Computed values

formula	space group	system	functional	remark	result	experimental value
B-type Y2O3	-	-	DFT-r2SCAN	without LO-TO splitting	ω_max(Γ) 612 1/cm	Y2O3 (Ia-3): highest zone-centre phonon 592 cm⁻¹ (powder, Raman)
RhInSn (100)	Fmmm, No. 69	-	learned potential, on a structure that it relaxed and DFT didn't	-	adsorption energy of CO predicted by a machine-learned interatomic potential on its own optimized structure, with no DFT optimization -1.01 eV	-
InV3O9	C2/c, No. 15	-	r2SCAN (on a learned potential's structures, which DFT didn't relax again where its forces were small, with any size correction from that potential's own relaxations)	-	copper interstitial migration energy along the most favorable pathway 0.42 eV	-
SiO2	R-3, No. 148	-	DFT-HSE06	-	calculated band gap Eg 7.6 eV	SiO2 (quartz, P3121): band gap 9.0 eV (approximate)
Ti3Os4Ge	Im-3m, No. 229	-	DFT-r2SCAN	-	theoretical density 14.14 g cm⁻³; signed distance to the hull of all other phases (positive above) 10 meV/atom; atomisation energy per atom 6.92 eV per atom; electronic density of states at the Fermi level N(EF) 0.07 per eV per atom	-
Se3S	C2	(100) surface	r2SCAN+rVV10	-	surface energy γ 0.2 J m⁻²	-
YbTi8O6	C2/m, No. 12	-	DFT-r2SCAN	-	volume 13 A^3/atom	-
Si4ON4H2	Cmc21, No. 36	-	r2SCAN+D4	-	modulus of elasticity in shear 45 GPa; modulus of elasticity 106 GPa	-